{"formula": "AlRhO3", "sg": "P63/mmc, #194", "case": "temperature: 300, grain: 20", "xc": "Boltzmann equation in PBEsol", "average phonon thermal conductivity at 300 K from Boltzmann transport with the PBEsol functional [W/(m K)]": 100.72, "mean phonon thermal conductivity κ_ph at 300 K and 20 nm grain size from the Boltzmann transport equation with PBEsol force constants [W/(m K)]": 19.14}
{"formula": "dimercury(I) monofluorophosphate", "sg": "Cm, #8", "xc": "vdW-DF3-opt2", "average volume per atom [Å³ per atom]": 17.9, "experiment": "Hg2PO3F (Ibam): volume = 17.48 Å³/atom (298 K, diffraction)"}
{"formula": "CaMg4Pb2Ge", "sg": "P4/mmm", "xc": "r²SCAN", "heat of formation [eV atom⁻¹]": -0.30}
{"formula": "trigonal platinum dibismuthide", "sg": "P31m, #157", "xc": "r2SCAN+rVV10", "signed spin polarisation of the current (majority +, minority −) [%]": 0.0, "r.m.s. velocity on the Fermi surface [10⁵ m/s]": 5.97, "ω_p,min over all directions [eV]": 2.88, "ρλ [10⁻¹⁶ Ω m²]": 29.9, "minimum ρλ over the transport axes [10⁻¹⁶ Ω m²]": 23.7, "(ρλ)_max (worst axis) [10⁻¹⁶ Ω m²]": 34.3}
{"formula": "bismuth orthoarsenate", "sg": "P4/nbm, #125", "xc": "r²SCAN", "electron effective mass m* [mₑ]": 0.44}
{"formula": "CaSc2GaC", "sg": "P4/mmm, #123", "xc": "r²SCAN", "volumetric mass density [g/cm3]": 3.52, "signed distance to the hull of all other phases (positive above) [meV per atom]": 194, "cohesive energy E_c [eV atom⁻¹]": 4.56, "total DOS at the Fermi energy [per eV per atom]": 0.77}
{"formula": "Ca4Si3O9(OH)2", "sg": "Ama2", "xc": "r²SCAN", "hydrostatic piezoelectric coefficient d_h [pC/N]": 1.4, "lowest eigenvalue of the piezoelectric strain tensor d_3jk (field along polar axis 3) [pC/N]": -1.6, "maximum shear piezoelectric coefficient [pC/N]": 5.4, "highest piezoelectric coupling k² for thickness-shear vibration [%]": 2.4}
{"formula": "Cs2PdTeSe", "sg": "Imm2, #44", "xc": "r2SCAN+rVV10", "heat of formation [eV atom⁻¹]": -1.01}
{"formula": "TaW2C", "sg": "I4/mmm", "xc": "r2SCANh", "computed bandgap energy [eV]": 0.00}
{"formula": "La3Pd4Si4", "sg": "Immm, #71", "xc": "r²SCAN", "signed spin polarisation of the current (majority +, minority −) [%]": 0.0, "ω_p,min over all directions [eV]": 2.55, "maximum directional plasma frequency ω_p,max [eV]": 3.91, "ρλ [10⁻¹⁶ Ω m²]": 17.3, "minimum ρλ over the transport axes [10⁻¹⁶ Ω m²]": 13.2, "(ρλ)_max (worst axis) [10⁻¹⁶ Ω m²]": 29.8}
{"formula": "ThRu4P12", "sg": "Im-3, #204", "xc": "r²SCAN", "magnetization M [μB per atom]": 0.00}
{"formula": "Sb3AsO2S4", "sg": "P1", "xc": "r2SCAN+D4", "minimum energy spacing between the highest and second-highest valence bands near the band edge [eV]": 0.42, "m_h* along the lightest direction [mₑ]": 0.50, "largest principal effective mass of holes [mₑ]": 9.19, "splitting between the top two valence bands at the VBM [eV]": 0.57, "mean in-plane effective mass of holes m_h* [mₑ]": 2.11, "abs(E_c↑ − E_c↓) [eV]": 0.00}
{"formula": "HfTiZnB2", "sg": "Amm2, #38", "xc": "r²SCAN", "magnetization M [μB per atom]": 0.00}
{"formula": "NaMgBO3", "sg": "C2/c, #15", "xc": "r2SCAN+rVV10", "frequency of the softest optical mode at the Brillouin-zone center [cm^-1]": 85, "wavenumber of the highest vibrational mode at the Brillouin zone center with TO–LO splitting [cm^-1]": 1421}
{"formula": "Al10SiO17", "sg": "P63mc, #186", "xc": "HSE06", "heat of formation [eV atom⁻¹]": -3.10}
{"formula": "KSi4(SeH)3Se7", "sg": "R3, #146", "xc": "r2SCAN+rVV10", "shear modulus [GPa]": 6.8, "modulus of elasticity [GPa]": 16.9}